DFT results

According to SevenNet-0 (machine-learned potential), monoclinic BiYAl₂O₆ (Cm, #8) has a B_0 of 105 GPa.

At the PET-OMat-S (machine-learned potential) level, monoclinic CuAu₂Ag₇ (Pm, #6) shows a B_0 of 97 GPa.

According to SevenNet-0 (machine-learned potential), rhombohedral Ru₃SrBa₂O₉ (R3̄m, #166) has a B_0 of 103 GPa.

According to MACE-MPA-0 (machine-learned potential), Mg2CoRhSi (Pmc21) has a B_0 of 105 GPa.

According to PBEsol, monoclinic Sn₄Ag₃ (C2/m, #12) has a B_0 of 72 GPa.

At the PBEsol level, tetragonal NiIr₄ (I4/m, #87) shows a B_0 of 356 GPa.

At the PBEsol level, tetragonal Rh₄Sc₄Y₅ (I4/m, #87) shows a B_0 of 80 GPa.

At the PET-OMAD-S (machine-learned potential) level, triclinic Mo₄Sc₄B₃C₃ (P1̄, #2) shows a B_0 of 143 GPa.

According to SevenNet-l3i5 (machine-learned potential), α-PbO2-type GeO₂ (Pbcn, #60) has a B_0 of 217 GPa. In the lab, it shows a bulk modulus of 256 GPa (powder, diamond-anvil X-ray diffraction).

At the MACE-MPA-0 (machine-learned potential) level, tetragonal CrMo₄V₄ (I4/mmm, #139) shows a B_0 of 277 GPa.

According to r2SCAN, trigonal Ga₂AlCu₃Te₆ (P31m, #157) has a B_0 of 52 GPa.

At the r2SCAN level, tetragonal PdLa₂N₂ (I4/mmm, #139) shows a B_0 of 117 GPa.

According to SevenNet-l3i5 (machine-learned potential), Fe8CoRhPt2 (C2/m) has a B_0 of 207 GPa.

At the PET-OMat-S (machine-learned potential) level, orthorhombic RuOs₄CrV₆ (Imm2, #44) shows a B_0 of 263 GPa.

According to PET-OMat-S (machine-learned potential), tetragonal Ir₃CoFe₂Ti₆ (I4mm, #107) has a B_0 of 179 GPa.

According to PET-OMAD-S (machine-learned potential), Cd5Hg7S10Se2 (Pm) has a B_0 of 58 GPa.

According to MACE-MPA-0 (machine-learned potential), monoclinic Nb₁₀Ti (C2/m, #12) has a B_0 of 157 GPa.

At the PBEsol level, monoclinic Au₂AsPO₈ (C2, #5) shows a B_0 of 28 GPa.

At the PBEsol level, cubic Na₂KP (Fm3̄m, #225) shows a B_0 of 25 GPa.

At the PBEsol level, Sc2CoAl3 (P63/mmc) shows a B_0 of 111 GPa.

According to SevenNet-0+D3(BJ) (machine-learned potential), monoclinic Sb₆Se₂Te₇ (Cm, #8) has a B_0 of 44 GPa.

According to PBEsol, orthorhombic Pd₂PtLi (Cmmm, #65) has a B_0 of 167 GPa.

According to MACE-MPA-0 (machine-learned potential), tetragonal Cu₃YSr₂O₆ (P4/mmm, #123) has a B_0 of 96 GPa.

At the r2SCAN level, orthorhombic Ba₄TeSeH₄ (Cmmm, #65) shows a B_0 of 34 GPa.